{"formula": "nitratine (NaNO₃)", "sg": "R-3c", "case": "biaxially strained by +2.4% in the (0001) plane", "xc": "DFT (LDA)", "calculated minimum direct energy gap [eV]": 3.192}
{"formula": "monoclinic HfO₂", "xc": "BLYP", "calculated minimum direct energy gap [eV]": 4.113, "lab value": "smallest direct gap 5.61 eV (monoclinic, powder, 300 K, diffuse reflectance)"}
{"formula": "InGaAs2", "sg": "P3m1", "xc": "hybrid DFT (HSE06)", "calculated minimum direct energy gap [eV]": 0.285, "lab value": "Ga0.5In0.5As (alloy, F-43m): band gap 0.75 eV"}
{"formula": "halite (NaCl)", "xc": "r²SCAN+rVV10", "calculated minimum direct energy gap [eV]": 6.089, "lab value": "band gap 8.5 eV (rock-salt, approximate)"}
{"formula": "Si3Ge2Sn", "sg": "Imm2", "case": "+2.4% biaxial strain in the (001) plane", "xc": "DFT (PBE)", "remark": "doubtful: the gap is so narrow that the bands may be crossed or inverted", "calculated minimum direct energy gap [eV]": 0.076}
{"formula": "galena (PbS)", "sg": "Fm-3m", "case": "ε_[001] = -0.75%, uniaxial", "xc": "DFT (PBE)", "calculated minimum direct energy gap [eV]": 0.282, "lab value": "unstrained PbS (rocksalt, Fm-3m): smallest direct gap 0.41 eV (300 K, direct)"}
{"formula": "CsRbLi₄Br₆", "sg": "C2/m", "xc": "rVV10", "calculated minimum direct energy gap [eV]": 3.834}
{"formula": "Ge₅Si₇", "sg": "Cm", "xc": "DFT (PBE)", "calculated minimum direct energy gap [eV]": 0.918}